Calculated properties

When P2S5 (Fdd2) is calculated with r2SCAN+rVV10, the V/N is 25.5 Å³ per atom.

When Ni<sub>2</sub>ZnGeO<sub>5</sub> (C2/m, #12) is calculated with r2SCAN+U, the V/N is 10.0 Å³ per atom.

When MgLiCsH<sub>4</sub> (P6<sub>3</sub>, #173) is calculated with r²SCAN, the V/N is 18.8 Å³ per atom.

We ran r²SCAN on Au<sub>2</sub>LaO (P4/nmm, #129) and found that its V/N is 20.5 Å³ per atom.

When NH<sub>4</sub>CuF<sub>3</sub> (Pna2<sub>1</sub>, #33) is calculated with r²SCAN, the calculated E<sub>g</sub> is 1.41 eV.

We ran r²SCAN on IrCu<sub>4</sub>O<sub>4</sub> (Immm, #71) and found that its heat of formation is -0.56 eV per atom.

When PtFeSi (Pnma, #62) is calculated with r²SCAN, the bulk modulus K is 162 GPa.

We ran r²SCAN on Ta<sub>2</sub>B (I4/mcm, #140) and found that its V/N is 13.6 Å³ per atom. In the lab, Ta2B (I4/mcm) shows a volume of 13.56 Å³/atom (diffraction).

We ran DD-r2SCANH with spin-orbit coupling on NbO<sub>2</sub>I (Pnma, #62) and found that its difference between the lowest direct and fundamental band gaps (E<sub>dir</sub> − E<sub>g</sub>) in DD-r2SCANH is 0.21 eV.

When the (110) face of ice VIII (H<sub>2</sub>O) (I4<sub>1</sub>/amd, #141) is calculated with r²SCAN, the surface energy per unit area is 0.33 J/m2. In the lab, H2O (ice, P63/mmc) shows a mean surface energy of 0.12 J/m² (273 K).

When Ir<sub>18</sub>Os<sub>6</sub>Ho<sub>8</sub>B<sub>5</sub> (Pm-3m, #221) is calculated with r²SCAN, the G is 130.8 GPa and the tensile modulus is 333 GPa.

We ran PBEsol on TcBaO<sub>3</sub> (Pm-3m, #221) and found that its heat of formation is -2.20 eV per atom.

When MnBO<sub>3</sub> (C2/c, #15) is calculated with r2SCAN+U, the largest atomic magnetic moment is 3.42 Bohr magnetons, the saturation magnetization is 1.02 T and the energy advantage of parallel spin alignment over the best alternative arrangement is 8.5 meV per magnetic atom.

We ran r²SCAN on WRu27Si26 (Pm-3m) and found that its calculated E<sub>g</sub> is 0.00 eV.

When C<sub>28</sub>H<sub>30</sub>O<sub>2</sub>N<sub>8</sub>Se<sub>8</sub>S<sub>4</sub> (P-1, #2) is calculated with HSE06+D3, the V/N is 12.0 Å³ per atom.

When FeSi<sub>2</sub> (Pmmn, #59) is calculated with r²SCAN, the heat of formation is 0.00 eV per atom. Experimentally, FeSi2 (β, Cmce) has a formation enthalpy of -81.2 kJ/mol.

When Ni<sub>2</sub>Mg<sub>2</sub>H (Cmce, #64) is calculated with r²SCAN, the bulk modulus K is 97 GPa.

We ran r²SCAN on Al<sub>12</sub>ScNi<sub>7</sub>Be<sub>2</sub>Na<sub>2</sub>O<sub>36</sub> (P3, #143) and found that its D<sub>calc</sub> is 4.32 g/cm3, its decomposition energy ΔE<sub>d</sub> (compound minus competing phases) is 52 meV/atom and its cohesive energy is 5.60 eV per atom.

We ran r²SCAN on Pd<sub>7</sub>Mn<sub>13</sub>As (Imm2, #44) (remark: the magnetic order is undecided) and found that its net magnetization is 0.19 Bohr magnetons per atom.

We ran r²SCAN on Zn2(SeO3)(SeO4) (P1) and found that its net magnetization is 0.00 Bohr magnetons per atom.

When Al<sub>2</sub>MgSiN<sub>4</sub> (Pmn2<sub>1</sub>, #31) is calculated with HSE06, the calculated E<sub>g</sub> is 5.66 eV.

We ran r²SCAN on Ga<sub>6</sub>B (Pm-3m, #221) and found that its D<sub>calc</sub> is 5.73 g/cm3, its decomposition energy ΔE<sub>d</sub> (compound minus competing phases) is 213 meV/atom, its cohesive energy is 3.11 eV per atom and its total density of states (TDOS) at E<sub>F</sub> is 0.31 per eV per atom.

We ran r2SCAN+U on NaV(SO4)F2 (P21/c) and found that its V/N is 13.0 Å³ per atom.

When Ta<sub>3</sub>TiC<sub>4</sub> (Pm-3m, #221) is calculated with r2SCAN+DMFT at 600 K with a fixed double counting, paramagnetic, the charge gap of the paramagnetic DMFT solution is 0.0 eV, the effective mass enhancement from dynamical mean-field theory is 1.03, the electronic specific heat coefficient γ per formula unit from dynamical mean-field theory is 5.4 mJ/(mol K²), the largest unscreened (instantaneous) local moment along one axis within DMFT is 1.48 Bohr magnetons and the largest screened local moment along one axis from paramagnetic DMFT is 0.01 Bohr magnetons.

We ran r2SCAN+rVV10 on ZnHfP (Pnma, #62) and found that its D<sub>calc</sub> is 9.56 g/cm3, its decomposition energy ΔE<sub>d</sub> (compound minus competing phases) is 347 meV/atom, its cohesive energy is 4.60 eV per atom and its total density of states (TDOS) at E<sub>F</sub> is 0.36 per eV per atom.

We ran r2SCAN+DMFT at 600 K with a fixed double counting, paramagnetic on FeMnNb<sub>4</sub>Ge (P2/m, #10) (double counting: fixed, bands: r2scan, kelvin: 600) and found that its charge gap of the paramagnetic DMFT solution is 0.0 eV, its largest screened local moment along one axis from paramagnetic DMFT is 1.10 Bohr magnetons and its largest unscreened (instantaneous) local moment along one axis within DMFT is 2.28 Bohr magnetons.

We ran r2SCAN+U on ZrNi<sub>3</sub>O<sub>5</sub> (P2<sub>1</sub>/c, #14) and found that its largest atomic magnetic moment is 1.65 Bohr magnetons, its saturation magnetization is 0.00 T and its energy advantage of parallel spin alignment over the best alternative arrangement is -96 meV per magnetic atom.

We ran r²SCAN on TiGa<sub>2</sub>SrO<sub>6</sub> (C2/c, #15) (no spin) and found that its heat of formation is -2.74 eV per atom.

When YCrSiO5 (C2/c) is calculated with r²SCAN, the largest atomic magnetic moment is 2.28 Bohr magnetons, the saturation magnetization is 0.00 T and the energy advantage of parallel spin alignment over the best alternative arrangement is -18.9 meV per magnetic atom.

When Ir<sub>2</sub>Ag<sub>2</sub>O<sub>5</sub> (P2/m, #10) is calculated with r²SCAN, the largest atomic magnetic moment is 0.05 Bohr magnetons, the saturation magnetization is 0.00 T and the unsigned degree of spin polarisation at E<sub>F</sub> is 1 %.

We ran r2SCAN+U+rVV10 on YBiCoO₄(O₂) (P-1, triclinic) and found that its D<sub>calc</sub> is 6.96 g/cm3 and its decomposition energy ΔE<sub>d</sub> (compound minus competing phases) is 108 meV/atom.

We ran r²SCAN on HfScAuO<sub>5</sub> (P1, #1) and found that its heat of formation is -2.66 eV per atom.